We ran MACE-MPA-0 (machine-learned potential) on Ag₂VPO₆ (C2/m, no. 12) (at p = 6 GPa) and found that its volume is 12.1 Å³/atom. Experimentally, Ag2VPO6 (C2/m) at ambient pressure has a volume of 12.33 Å³/atom (diffraction).
When PtS (platinous sulfide) (P4₂/m, no. 84) (-0.75% equibiaxial strain in (001)) is calculated with GFN1-xTB (tight binding), the volume is 17.7 Å³/atom. When unstrained PtS (P42/mmc) is measured, the volume is 18.36 Å³/atom (diffraction).
When TaAl5 (P4/mmm) is calculated with PET-MAD-S 1.6 (machine-learned potential), the volume is 16.2 Å³/atom.
When Er₂BiS₂ (I4/mmm, no. 139) is calculated with DFT (PBEsol), the volume is 26.3 Å³/atom.
We ran PET-OMat-S (machine-learned potential) on GeSi₇ (P-4m2, no. 115) and found that its volume is 20.8 Å³/atom.
We ran optPBE-vdW on SbS (P-3m1, no. 164) and found that its volume is 26.8 Å³/atom.
We ran DFT (PBEsol) on Y₂In₂BN₅ (R-3m, no. 166) and found that its volume is 11.8 Å³/atom.
When Sc₂AlIn (Fm-3m, no. 225) is calculated with HISS, the volume is 20.7 Å³/atom.